{"formula": "ordered RuSi0.75Ge0.25", "sg": "R3, no. 146", "case": "-1.2% [1-100] uniaxial strain", "xc": "DFT-HSE06", "calculated band gap [eV]": 0.66}
{"formula": "Al2Sr3O6", "sg": "I4/mmm, no. 139", "case": "(100) biaxial strain, ε = -2.4%", "xc": "DFT-HSE06", "calculated band gap [eV]": 3.83, "measured": "unstrained Al2Sr3O6 (Pa-3): band gap = 6.3 eV"}
{"formula": "K6OSe2", "sg": "P-3m1, no. 164", "case": "sheared by +4.5% between the [1-100] and [0001] axes", "xc": "DFT (LDA)", "calculated band gap [eV]": 1.41}
{"formula": "zinc-blende MgTe", "xc": "DFT-HSE06", "calculated band gap [eV]": 3.25, "measured": "band gap = 3.5 eV (quoted in the Experimental column of Table 1)"}